Calculated properties

## Ag18Bi5RhSe18 (space group #1)
r2SCAN+rVV10 results
formation energy: -0.16 eV/atom

## CsGa7 (space group #166), (0001) face
DFT-r2SCAN results
surface energy: 0.39 J/m2

## Cu2CoO4 (space group Fd-3m)
r2SCAN+U results
calculated band gap: 0.00 eV

## ilmenite-type ZnGeO3
DFT-r2SCAN results
energy of the cheapest swap of two unlike atoms: 1.66 eV

## Ba2Cu2S3 (space group #12), interstitial C atom
r2SCAN+rVV10, against HSE06's band edges results
defect's donor level, below the conduction-band bottom: 0.91 eV
defect's acceptor level, above the valence-band top: 0.63 eV
defect's deepest level, from the nearer band edge: 0.63 eV

## Pt3Ge4 (space group #166), interstitial Cl atom
DFT-r2SCAN results
volume that one added Cl atom takes up: 33.8 Å³
change of the cell's net moment with one Cl atom added: 0.00 μB

## CaCuN (space group P42/mmc)
DFT-r2SCAN results
volume: 15.1 Å³/atom

## Ca3Ga3NbSi2O14 (space group P321)
DFT-HSE06 results
remark: without LO-TO splitting
highest zone-center phonon frequency: 1006 cm-1

## Rb2Cu2SnTe4 (space group #42)
r2SCAN+rVV10 results
density: 5.59 g/cm³
energy above competing phases: 25 meV/atom
cohesive energy: 3.17 eV/atom

## ZnGa2SiAs4 (space group #121)
r2SCAN+rVV10 results
shear modulus: 48 GPa
Young's modulus: 120 GPa

## ordered Pb4Mg0.25Zn0.75TiNb2O12 (space group #8), (021) face
DFT-r2SCAN results
remark: perhaps lowered by a distortion
surface energy: 1.02 J/m2

## Ni2TiSi (space group #194), (0001) face, nonmagnetic calculation
DFT-r2SCAN results
surface energy: 2.36 J/m2

## SrGaGe2 (space group #164), (0001) face
r2SCAN+rVV10 results
surface energy: 0.64 J/m2

## MgSnO3 (space group R3c)
TASK results
calculated excess of the least direct gap over the band gap in TASK: 0.13 eV

## α-MgPd3 (space group #139)
DFT-r2SCAN results
volume: 15.2 Å³/atom

## A15 Nb3Os, (211) face
DFT-r2SCAN results
work function: 3.95 eV

## AuSiP (space group #160)
r2SCAN+rVV10 results
density: 7.07 g/cm³
energy above competing phases: -97 meV/atom
cohesive energy: 4.26 eV/atom

## CsTbS2 (space group #194)
DD-r2SCANH results
remark: 4f levels left out
calculated band gap: 3.76 eV

## α-PbO2-type SnO2 (space group #60)
DFT-HSE06 results
calculated band gap: 3.22 eV
experiment: SnO2 (Pbcn): band gap = 3.74 eV (film, optical transmission)

## SbO(PO4) (space group #15)
HSE06's gap, shifted by Allen-Heine-Cardona theory (r2SCAN) and a learned potential's expansion (of a structure that only it relaxed) results
band gap at 300 K, with r2SCAN's phonons: 3.99 eV

## SrHgSiSe4 (space group #40)
r2SCAN+rVV10 results
density: 5.50 g/cm³
energy above competing phases: -11 meV/atom
cohesive energy: 3.61 eV/atom

## Pt5S4 (space group #14), neutral vacancy on the S sublattice, in the sulfur-rich limit
DFT-r2SCAN results
formation energy: 2.05 eV

## Ni47Cu16In (space group #139)
DFT-r2SCAN results
remark: the magnetic order is undecided
largest atomic moment: 0.63 μB
magnetisation: 0.43 T
size of the spin polarisation at Fermi level: 58 %

## ZrSnS3 (space group #62)
DFT-r2SCAN results
bulk modulus: 23 GPa

## Cs3Bi7Se12 (space group Cm)
DFT-r2SCAN results
formation energy: -0.72 eV/atom

## LuScRu2 (space group #225), (110) face
DFT-r2SCAN results
work function: 4.02 eV

## Na3Cu2FeO6 (space group #12)
r2SCAN+U results
shear modulus: 80 GPa
Young's modulus: 197 GPa

## Rb2Zn3F8 (space group #12)
r2SCAN+rVV10 results
bulk modulus: 50 GPa

## HfZrCuSi4 (space group #63), (151) face
DFT-r2SCAN results
surface energy: 1.85 J/m2

## beta-Al2TiO5
DD-RSH-CAM results
calculated excess of the least direct gap over the band gap by DD-RSH-CAM: 0.24 eV

## Y2ZrN3 (space group #71)
DFT-r2SCAN results
density: 6.33 g/cm³
energy above competing phases: 14 meV/atom
cohesive energy: 6.68 eV/atom
states at Fermi level: 0.19 per eV per atom

## Sm2Zr2O7 (space group Fd-3m)
the study of doping limits (r2SCAN, against HSE06's band edges) results
n-type doping limit below the conduction-band bottom: 0.76 eV
p-type doping limit above the valence-band top: 1.35 eV